aragonite CaCO3 was studied in r2SCAN+rVV10, where its enthalpy of formation equals -2.48 eV atom⁻¹. Experimentally, it has a formation enthalpy of -1207.1 kJ/mol (aragonite). Within the Wannier-Mott model (on r2SCAN's masses and permittivity), La1 O6 Sb1 Si1 in P312 is found to have an excitonic binding energy EB from the Mott–Wannier model of 0.722 eV and an a_exc (Wannier-Mott) of 2.8 Å. C6 Co1 Cs2 Cu1 N6 in Fm-3m (ISPIN = 1) was studied in r2SCAN+rVV10, where its theoretical band-gap energy equals 1.32 eV. B1 Lu1 O4 Sr1 in Pnma was studied in DFT (r2SCAN), where its enthalpy of formation equals -3.33 eV atom⁻¹. O11 Ti6 in C2/m was studied in DFT (r2SCAN), where its mean atomic volume equals 11.5 Å^3/atom. Experimentally, it has a volume of 11.48 Å³/atom (diffraction). Hf1 I6 Zr1 in Pmn21 was studied in hybrid DFT (HSE06), where its theoretical band-gap energy equals 0.70 eV. Within DFT (PBEsol), MgFeSiO4 in Imm2 is found to have a theoretical Eg^dir of 0.68 eV. K1 N1 Zn1 in I4/mmm was studied in DFT (r2SCAN), where its net magnetic moment μ equals 0.00 μB/atom. Within r2SCANh, pyrochlore La2Hf2O7 in Fd-3m is found to have an enthalpy of formation of -3.88 eV atom⁻¹. Within hybrid DFT (HSE06), Mg1 Na2 Se2 in C2/m is found to have a net magnetic moment μ of 0.00 μB/atom. Lu2 O6 Pb1 Ti1 in P21/m was studied in hybrid DFT (HSE06), where its theoretical band-gap energy equals 2.47 eV. Within DFT (r2SCAN), B1 Gd1 Ru5 Si3 in P4/nmm is found to have a mean atomic volume of 14.2 Å^3/atom. Within hybrid DFT (HSE06), Cs2 Pb1 Sn3 Sr1 in P21/m is found to have a theoretical Eg^dir of 1.44 eV. Within DFT (r2SCAN), B1 Ca1 Rh3 Si1 in P-6m2 is found to have a net magnetic moment μ of 0.00 μB/atom. Within DFT (r2SCAN), Co1 Fe3 Li2 O8 in P2/c is found to have a mass per unit volume of 4.45 g cm⁻³ and an E_coh per atom of 4.83 eV atom⁻¹. Ba2 Pd1 in Pnma was studied in DFT (r2SCAN), where its enthalpy of formation equals -0.42 eV atom⁻¹. Cu1 F4 Li1 in P21/c was studied in hybrid DFT (HSE06), where its theoretical Eg^dir equals 3.49 eV. Li2AgAs in F-43m was studied in DFT (PBE), where its mean atomic volume equals 15.9 Å^3/atom. Within hybrid DFT (HSE06), ZnAl3TiN5 in R3m is found to have a theoretical band-gap energy of 2.17 eV. Within PBEsol+DMFT at 600 K with a fixed double counting, Co3 N4 Nb1 in P-43m (double counting: fixed, kelvin: 600) is found to have a magnetic-ion character at the poorer band edge in DMFT, set to 0 if gapless or if a wide band determines the gap of 0.0 % and a mean persistent Co moment (DMFT) of 1.0 μ_B. Cr5 Rb1 Se8 in P2/m was studied in DFT (r2SCAN), where its mean atomic volume equals 23.6 Å^3/atom. Ni2 Se2 Tl1 in I4/mmm (ISPIN = 1) was studied in r2SCAN+rVV10, where its bulk elastic modulus equals 53 GPa. Cu1 La1 Te1 in Pnma was studied in DFT (r2SCAN), where its enthalpy of formation equals -0.99 eV atom⁻¹. Within r2SCAN+rVV10, Br2 Cr1 F1 in Immm is found to have a largest local moment of 2.42 μ_B, a magnetisation μ0M of 0.00 T and an energy gain of the FM state over the most stable alternative spin configuration of -23 meV per magnetic atom. Within r2SCAN+U, Ni5 O12 S2 in C2/m (remark: the magnetic order is undecided) is found to have a largest local moment of 1.68 μ_B, a magnetisation μ0M of 0.00 T and an energy gain of the FM state over the most stable alternative spin configuration of -14 meV per magnetic atom. Within r2SCAN+rVV10, Bi7 I3 Ir2 in Cm is found to have a mass per unit volume of 8.95 g cm⁻³, a decomposition energy (negative if stable) of 56 meV per atom and an E_coh per atom of 3.26 eV atom⁻¹. Ba2MnReO6 in Fm-3m was studied in DFT (PBE), where its largest local moment equals 3.97 μ_B, its magnetisation μ0M equals 0.34 T, its magnitude of the spin polarisation P at the Fermi energy equals 71 % and its energy gain of the FM state over the most stable alternative spin configuration equals 116 meV per magnetic atom. When it is measured, the saturation moment per atom is 0.391 μB. Ge1 Lu1 Mn4 P1 in Pmn21 was studied in DFT (r2SCAN), where its mean atomic volume equals 15.2 Å^3/atom. Ag3 P1 S4 in C2 was studied in hybrid DFT (HSE06), where its theoretical band-gap energy equals 2.46 eV. Experiment gives Ag3 P1 S4 (Pmn21) a band gap of 2.43 eV (powder, diffuse reflectance). Within G₀W₀@r2SCAN, CsNbF6 in Fm-3m is found to have a lowest direct r2SCAN+G0W0 bandgap of 10.73 eV and an offset of the smallest direct gap above the band gap in G0W0 starting from r2SCAN of 0.00 eV. Within DFT (r2SCAN), H2 Hf1 Lu2 O4 in Imm2 is found to have a mean atomic volume of 11.3 Å^3/atom. Au2 Bi1 Ga2 in P-3m1 was studied in DFT (r2SCAN), where its bulk elastic modulus equals 78 GPa.